At the DD-RSH-CAM level, Fr2NiH4 in I4/mmm (at 1.5 GPa) shows an absorption edge at α = 10 μm⁻¹ of 4.938 eV, an optical reflectance for 589 nm light of 6.586 %, a RI at 589 nm of 1.690, an absorption index k at 589 nm of 0.000, a RI at 193 nm of 1.735 and an absorption index k at 193 nm of 0.309.
At the OFR2 level, the yttrium cobalt bismuth antimonide Y₆CoBiSb in P6̄, no. 174 ((101̄0) biaxial strain, ε = +2%) (remark: doubtful: the average over energy may be far from the value at the Fermi level itself, and can even change the other way) shows a density of states within about 0.2 eV of the Fermi energy of 1.283 states/eV per atom.
At the r2SCAN+D3(BJ) level, the copper rhodium fluoride Cu₂RhF₆ in R3̄, no. 148 shows a calculated band gap E_g of 0.0 eV.
According to rev-vdW-DF2, the vanadium chromium boride VCrB₂ in Amm2, no. 38 has a calculated band gap E_g of 0.0 eV.
At the r²SCAN level, CuEuSF in P4/nmm, no. 129 ([001] axis strained uniaxially by +1%) shows a net magnetic moment μ of 1.8 μ_B/atom.
According to r2SCAN+rVV10+SOC, PbGeBr4 in P2/m (remark: doubtful) has a directionally averaged hole effective mass (harmonic mean) of 1.019 m₀.
According to r²SCAN, the manganese nickel telluride MnNiTe in R3m, no. 160 has a calculated band gap E_g of 0.3 eV.
According to PBEsol, the lanthanum ruthenium germanide LaRuGe₂ in P2₁/m, no. 11 has a formation enthalpy of -0.7 eV per atom.
At the PBEsol level, the gold rhodium sulfide AuRhS₂ in P2/c, no. 13 shows a formation enthalpy of -0.4 eV per atom.
According to TPSS, InTeBr in C2/m, no. 12 has a directionally averaged hole effective mass (harmonic mean) of 0.724 m₀.
At the MS-B86bl level, Sc2PdAl4Ge2 in I4/mmm (remark: doubtful: it includes the strain energy of another functional's geometry) shows a formation enthalpy of -0.6 eV per atom.
At the LDA level, the magnesium titanium carbide MgTi₃C in Pm3̄m, no. 221 (keeping the MgZr₃C lattice) shows a density of states within about 0.2 eV of the Fermi energy of 0.835 states/eV per atom.
At the r²SCAN level, the sodium strontium selenide Na₂SrSe₂ in P3̄m1, no. 164 ((112̄0) biaxial strain, ε = -1%) shows a strain energy of 1.202 meV atom⁻¹ and a mean biaxial stress (tension positive) of -0.670 GPa.
According to EAM (force field), Fe4CoAl2 in R-3m (remark: without LO-TO splitting) has an ω_max(Γ) of 317 cm⁻¹.
According to SevenNet-l3i5 (machine-learned potential), intermetallic MgLaNi₂Ga₂ in P3̄m1, no. 164 has a K_0 of 85 GPa.
According to HSE06, the iron rhodium sulfide FeRh₂S₄ in P1̄, no. 2 (ε = +2% along [001], all other strain components zero) has a net magnetic moment μ of 0.0 μ_B/atom.
According to HSE06, the sodium gold carbide NaAuC₂ in P4/mmm, no. 123 ((001) biaxial strain, ε = +1%) has a volume of 19 Å³ per atom.
According to PET-OMat-S (machine-learned potential), kesterite-type SnZnCu₂Se₄ has a volume of 24 Å³ per atom. In the lab, SnZnCu2Se4 (I-42m) shows a volume of 22.93 Å³/atom (diffraction).
According to EAM (force field), intermetallic CoCu₂Pt₂Pd₄ in Imm2, no. 44 has a G_VRH of 61.58 GPa, an aggregate Young's modulus Y (VRH) of 167.9 GPa, a Poisson's ratio (Voigt–Reuss–Hill average) of 0.363, a polycrystalline P-wave velocity of 4.593 km s⁻¹, an aggregate shear-wave velocity V_S of 2.128 km s⁻¹ and a θ_D^el of 299.0 K.
At the PBEsol+D3(BJ) level, Ga₃BP₄ in I4̄2m, no. 121 (pressure: 12 GPa) shows a volume of 16 Å³ per atom.
According to HSE12s, intermetallic Ni₅Cu₃ in Cmmm, no. 65 (remark: doubtful) has a volume of 12 Å³ per atom.
According to PBEsol, intermetallic Ni₂Fe in P2/m, no. 10 has a volume of 11 Å³ per atom.
According to r²SCAN, Sc3RhNi2Ge3 in Amm2 (+4.5% shear strain between [001] and [010]) has a mean nearest-neighbour distance of 2.557 Å, a distance from scandium to the closest atom in its first coordination shell of 2.714 Å and a d_max from Sc to its first coordination shell of 3.437 Å.
According to PBEsol, CrFe3Te4 in P-43m (-2% biaxial strain in the (001) plane) has a calculated band gap E_g of 0.0 eV.